Simulation summary

formula & symmetry & system & observed & theory & remark & result \\
\hline
C₄HfNbTa₂ & I4/mmm & +2.25% (110) biaxial strain & - & DFT (PBEsol) & - & density of states within about 0.2 eV of the Fermi level 0.303 states/eV per atom; energy relative to the unstrained cell 22.67 meV/atom; mean in-plane stress, positive in tension 14.05 GPa \\
CrCuKN₂ & P4̄m2 & - & - & DFT (PBE) & doubtful & density of states within about 0.2 eV of the Fermi level 0.332 states/eV per atom; spin polarisation near the Fermi level 88.93 % \\
AlMoNb & P3m1 & - & - & DFT (PBEsol) & - & density of states within about 0.2 eV of the Fermi level 0.548 states/eV per atom; mean Fermi velocity 4.080 10⁵ m/s \\
As₃In₄N & P4̄3m & - & - & rVV10 & doubtful & density of states within about 0.2 eV of the Fermi level 0.131 states/eV per atom \\
HfSi₆Ta₂ & C222 & - & - & DFT (PBE) & - & density of states within about 0.2 eV of the Fermi level 0.209 states/eV per atom \\
CrMoN2 & P-3m1 & - & - & DFT (PBE) & - & density of states within about 0.2 eV of the Fermi level 0.645 states/eV per atom; mean Fermi velocity 4.531 10⁵ m/s \\
Ga₃SbSe₃Te₃ & Cm & - & - & DFT (PBEsol) & doubtful & density of states within about 0.2 eV of the Fermi level 0.061 states/eV per atom \\
B2 AuZn & Pm-3m & - & C11 = 147.4 GPa (single crystal, experiment), C12 = 133.9 GPa (single crystal, experiment) & DFT-LDA & - & density of states within about 0.2 eV of the Fermi level 0.228 states/eV per atom; mean Fermi velocity 14.91 10⁵ m/s; shear modulus (Hill average) 23.69 GPa; Young's modulus (Hill average) 67.71 GPa; elastic constant C11 164.0 GPa; elastic constant C12 155.7 GPa \\
SnZnS2 & P4mm & - & - & rev-vdW-DF2 & doubtful & density of states within about 0.2 eV of the Fermi level 0.179 states/eV per atom \\
Cr₂N & P3̄1m & at the lattice parameters of Ta₂N & - & DFT (PBEsol) & - & density of states within about 0.2 eV of the Fermi level 1.377 states/eV per atom; spin polarisation near the Fermi level 25.47 %; largest spin moment on one atom 0.634 μB \\
AgCu₂In & F4̄3m & at 4 gigapascals & - & DFT (PBE) & - & density of states within about 0.2 eV of the Fermi level 0.270 states/eV per atom; mean Fermi velocity 12.81 10⁵ m/s \\
Hf₄Si₅W & R3̄m & at 12 gigapascals & - & DFT (PBE) & - & density of states within about 0.2 eV of the Fermi level 0.310 states/eV per atom \\
zinc-blende BiGa & - & +1.6% uniaxial deformation along [001] & - & MS2 & doubtful: the k-mesh, or the interpolation on it, may be too coarse & density of states within about 0.2 eV of the Fermi level 0.103 states/eV per atom \\
CsGaOSe & Pmm2 & at 4 GPa & - & DFT (PBE) & - & density of states within about 0.2 eV of the Fermi level 0.207 states/eV per atom; mean Fermi velocity 3.586 10⁵ m/s \\
AlB₃N₂P₂ & P3m1 & - & - & GFN1-xTB (tight binding) & - & density of states within about 0.2 eV of the Fermi level 0.166 states/eV per atom \\
PdTe₂ & P6₃/mmc & - & - & rev-vdW-DF2 & - & density of states within about 0.2 eV of the Fermi level 0.490 states/eV per atom \\
ordered Ge₀.₅Si₀.₅SbCl & Pmm2 & - & - & PBE+D3(BJ) & - & density of states within about 0.2 eV of the Fermi level 0.432 states/eV per atom \\
ordered Ta₀.₄Nb₀.₆C & P6̄m2 & at the lattice parameters of Ta₂Nb₃N₅ & - & DFT (PBEsol) & - & density of states within about 0.2 eV of the Fermi level 0.732 states/eV per atom \\
GaNaSSe & - & nanosheet & - & DFT (PBE) & - & density of states within about 0.2 eV of the Fermi level 1.153 states/eV per atom \\
ordered Zr₀.₂₅Hf₀.₅Ti₀.₂₅Si & Pmm2 & - & - & DFT (PBEsol) & doubtful: the k-mesh, or the interpolation on it, may be too coarse & density of states within about 0.2 eV of the Fermi level 0.448 states/eV per atom \\
Ag₂Hg & P6̄m2 & - & - & DFT (PBE) & - & density of states within about 0.2 eV of the Fermi level 0.312 states/eV per atom; energy relative to the P6/mmm structure -24.50 meV/atom \\
NTa₂ & I4₁/amd & - & - & DFT-LDA & - & density of states within about 0.2 eV of the Fermi level 0.395 states/eV per atom \\
N₂SnTi & R3̄m & at 5 gigapascals & - & DFT-LDA & - & density of states within about 0.2 eV of the Fermi level 0.175 states/eV per atom; mean Fermi velocity 2.720 10⁵ m/s \\
NbPt₂Te₆ & C2/m & - & - & optB88-vdW & doubtful: the average over energy may be far from the value at the Fermi level itself, and can even change the other way & density of states within about 0.2 eV of the Fermi level 0.579 states/eV per atom \\
Ni4AgAuSn2 & P4/mmm & -1.5% biaxial strain in the (001) plane & - & DFT (PBE) & - & density of states within about 0.2 eV of the Fermi level 0.565 states/eV per atom; energy relative to the unstrained cell 0.783 meV/atom; mean in-plane stress, positive in tension -0.480 GPa \\
HfN₃NbTi & P3m1 & -0.8% (0001) biaxial strain & - & r2SCAN meta-GGA & - & density of states within about 0.2 eV of the Fermi level 0.397 states/eV per atom \\
CGe₂Pb & P3m1 & at 2 gigapascals & - & SCAN & - & density of states within about 0.2 eV of the Fermi level 0.439 states/eV per atom; mean Fermi velocity 7.598 10⁵ m/s \\
MgAu2PbSn2 & R3m & - & - & LDA (VWN) & - & density of states within about 0.2 eV of the Fermi level 0.419 states/eV per atom \\
MnZnO2 & Pmc21 & -3% biaxial strain in the (001) plane & - & WC & doubtful & density of states within about 0.2 eV of the Fermi level 0.075 states/eV per atom; spin polarisation near the Fermi level 74.61 % \\
Co₉Mo & P6̄m2 & +0.8% (0001) biaxial strain & - & DFT (PBEsol) & - & density of states within about 0.2 eV of the Fermi level 0.943 states/eV per atom; spin polarisation near the Fermi level -41.33 %; largest spin moment on one atom 1.681 μB; energy relative to the unstrained cell 1.873 meV/atom; mean in-plane stress, positive in tension 3.587 GPa \\
C₃Cr₂Nb₂ & I4/mmm & - & - & DFT (PBE) & - & density of states within about 0.2 eV of the Fermi level 0.902 states/eV per atom; spin polarisation near the Fermi level 38.28 %; largest spin moment on one atom 0.789 μB \\
Si₂Ta & I4/mmm & - & - & DFT (PBEsol) & - & density of states within about 0.2 eV of the Fermi level 0.274 states/eV per atom; mean Fermi velocity 7.687 10⁵ m/s \\